Simulation summary

With MACE-MPA-0 (machine-learned potential), we obtain for CsNbO3 (R3m, No. 160) a lowest Γ-point phonon frequency excluding acoustic modes (imaginary reported as negative) of 144.4 cm-1.
With r2SCAN meta-GGA, we obtain for tetragonal CsO2 (+2.4% biaxial strain in the (001) plane, other dimensions held) an average distance from each atom to its closest neighbor of 1.880 Å, a shortest O–X distance (X in the first shell) of 1.342 Å and a distance from oxygen to the furthest atom in its first coordination sphere of 1.342 Å.
Calculations on Zr6AlCrO2 (Amm2) with SCAN+rVV10 yield a D(E) averaged from about 0.2 eV below to about 0.2 eV above EF of 0.699 states/eV per atom.
With r2SCAN meta-GGA, we obtain for ZnAuAlTe4 (I-4, No. 82) a mean atomic volume of 30.2 Å³/atom.
With r2SCAN meta-GGA, we obtain for In3AlAs4 (Cmmm) a computed band-gap energy of 0.00 eV.
Calculations on MnCo3 (P6_3/mmc, No. 194) (+1% biaxial strain in the (0001) plane) with r2SCAN meta-GGA yield a D(E) averaged from about 0.2 eV below to about 0.2 eV above EF of 0.919 states/eV per atom, an electron spin polarization in an energy window around EF of -68.89 % and a highest spin moment of any atom of 3.517 Bohr magnetons. Measurements on unstrained Co0.75Mn0.25 (alloy, Fm-3m) find an ordered moment of 0.6 μB (for Co, average moment).
Calculations on Ba2UMnS6 (Fm-3m, No. 225) with PBEsol+U yield a total magnetic moment per atom of 0.50 μB/atom.
With HSE06+D3, we obtain for C2H6Zn (P2_1/c, No. 14) (at 1 GPa) a computed Eg^dir of 5.713 eV.
Calculations on LaPt4Ag (F-43m, No. 216) with DFT (PBEsol) yield a computed band-gap energy of 0.00 eV.
Calculations on InSe2 (P1, No. 1) with r2SCAN meta-GGA yield a θD^el of 134.9 K.
Calculations on Mg3Ga2O6 (R3m, No. 160) (on the lattice of Mg3In2O6) with evGW@r2SCAN yield a computed band-gap energy of 3.74 eV.
Calculations on Co6N (P-31m, No. 162) with PBEsol+DMFT yield a largest local d moment surviving at long times in the paramagnet of 0.681 Bohr magnetons, a largest instantaneous d-shell magnetic moment of 1.597 Bohr magnetons and a quasiparticle mass renormalization of 2.171.